Simulation summary

1. YAlGe (space group Cmcm): vdW-DF-C09 (remark: doubtful: it includes the strain energy of another functional's geometry) formation energy from the elements -0.75 eV per atom
2. Ag2Mn2AsSb (space group P4mm): PET-OMat-S (machine-learned potential) stiffness matrix element C44 5.63 GPa
3. inverse spinel MgGa₂O₄ (space group Imma), +2.25% uniaxial deformation along [001]: DFT-PBEsol longest Mg–neighbour distance in the first coordination sphere 2.092 Å, mean lateral strain ε_lat -0.752 %
4. Co2FeAl (space group Fm-3m): DFT (LDA) magnetic moment 1.24 μB/atom; vs observed: saturation moment per atom = 1.3 μB (Heusler, polycrystal, 4.2 K, SQUID magnetometry)
5. FeNi2O3 (space group P-3m1): vdW-DF-C09 (remark: not the ground state) magnetic moment 1.13 μB/atom
6. Mo2SSe3 (space group P3m1): PBE+D3(BJ) (remark: doubtful) static dielectric constant κ 14.5
7. TlGaSSe (space group P6̄m2): PBE+D3 (remark: doubtful: it includes the strain energy of another functional's geometry) formation energy from the elements -0.40 eV per atom
8. CsCl-type NiMn, +1% (001) biaxial strain: DFT-PBE magnetic moment 2.21 μB/atom
9. hcp Co (space group P63/mmc), -0.8% biaxial strain in the (0001) plane: DFT-PBEsol strain perpendicular to the (0001) plane 0.470 %
10. AgCl (space group P6₃mc): DFT-PBE calculated electronic band gap 1.30 eV; vs observed: AgCl (Fm-3m): band gap = 3.0 eV
11. RuIr₂NbO₈ (space group Cmm2), -0.5% (001) biaxial strain: SevenNet-l3i5 (machine-learned potential) E_strained − E_unstrained 0.434 meV/atom, average in-plane stress (σxx + σyy)/2 (tensile > 0) -1.259 GPa
12. Mo₂S₃Se, isolated sheet, in-plane strain: -2.4%, biaxial: DFT-PBEsol (remark: doubtful) IP 5.87 eV
13. InC (space group P6₃/mmc): vdW-DF2 (remark: doubtful: it relaxed to a cell whose proportions differ from the given one's by over 8%) formation energy from the elements 1.29 eV per atom
14. ZrRuCo₅Ge₆ (space group Cmm2), +1.5% (010) biaxial strain: DFT-PBEsol N(E) within ~0.4 eV of EF 0.802 states/eV per atom, E_strained − E_unstrained 7.187 meV/atom, average in-plane stress (σxx + σyy)/2 (tensile > 0) 5.639 GPa
15. TiNiSi2 (space group P4/mmm): DFT-PBE N(E) within ~0.2 eV of EF 0.485 states/eV per atom
16. TiSi₃Ge₄ (space group P4̄3m): PET-OMat-S (machine-learned potential) formation energy from the elements 0.23 eV per atom
17. MnFePtNi₉ (space group P3m1), -1.6% (0001) biaxial strain: DFT-PBEsol lattice parameter along the a axis 4.924 Å, c 6.190 Å, ρ 10.65 g/cc, average nearest-neighbor distance 2.448 Å, shortest Ni–neighbor distance in the first coordination shell 2.437 Å, longest Ni–neighbour distance in the first coordination sphere 2.548 Å
18. GaAlSe3 (space group Cm): PBE+D3(BJ) (remark: doubtful: it includes the strain energy of another functional's geometry) formation energy from the elements -0.63 eV per atom
19. Sc2Ge3Te6 (space group R3m), +1% biaxial strain in the (0001) plane: rev-vdW-DF2 strain perpendicular to the (0001) plane -0.980 %
20. CoCuAl2 (space group P4/mmm): DFT-PBEsol N(E) within ~0.2 eV of EF 0.484 states/eV per atom, mean magnitude of the group velocity on the Fermi surface 4.419 10⁵ m/s, unscreened plasma frequency along c 6.051 eV, (ρλ)_avg over directions 10.70 10⁻¹⁶ Ω m², ρλ figure of merit for basal-plane transport 13.34 10⁻¹⁶ Ω m², product of resistivity and electron mean free path along the c direction 7.661 10⁻¹⁶ Ω m²
21. Fe (space group Im-3m), spins alternating (001) planes: rSCAN (remark: doubtful: it includes the strain energy of another functional's geometry) total energy with respect to the ferromagnetically initialised solution 1001 meV per Fe atom
22. MgCu2 (space group Fd-3m): RPBE N(E) within ~0.2 eV of EF 0.408 states/eV per atom
23. Ba₂TiSnO₆ (space group P4/mmm), +3% uniaxial deformation along [110]: DFT-r2SCAN E_strained − E_unstrained 9.456 meV/atom, uniaxial stress (+ tensile, − compressive) 7.700 GPa
24. AlB₄N₃As₂ (space group Cm), under an applied pressure of 2 GPa: r2SCAN+D3(BJ) lattice parameter along the a axis 7.958 Å, b 6.630 Å, c 5.007 Å, ρ 3.465 g/cc, average nearest-neighbor distance 1.585 Å, shortest B–neighbor distance in the first coordination shell 1.411 Å
25. SnGeSiO₆ (space group P2): LAK (remark: doubtful) harmonic average of the effective mass of holes over crystal directions 2.946 m_0
26. ilmenite MgSnO₃, uniaxial ε_[0001] = +1.5%, ε⊥ = 0: rigid-ion Morse (force field) E_strained − E_unstrained 1.773 meV/atom, uniaxial stress (+ tensile, − compressive) 3.250 GPa
27. CuGeAl₂Se₅ (space group P3m1): LDA+SOC N(E) within ~0.2 eV of EF 0.389 states/eV per atom
28. GaAlNP (space group P3m1), uniaxial ε_[112̄0] = -3%, ε⊥ = 0: DFT-PBEsol (remark: without LO-TO splitting) highest-frequency Γ mode without LO–TO splitting 674 cm-1
29. YLuSi₂O₇ (space group C2/c): DFT-PBEsol formation energy from the elements -3.32 eV per atom
30. LaCuPCl (space group R3m): PET-MAD-S 1.6 (machine-learned potential) V/N 31.8 Å^3/atom
31. Na₂GeO₃ (space group Cmc2₁), -1.5% (001) biaxial strain: vdW-DF-cx calculated electronic band gap 3.30 eV
32. Zn4HgS5 (space group I-4m2), on the lattice of Cd4HgS5: DFT (LDA) calculated direct gap Eg,dir 0.343 eV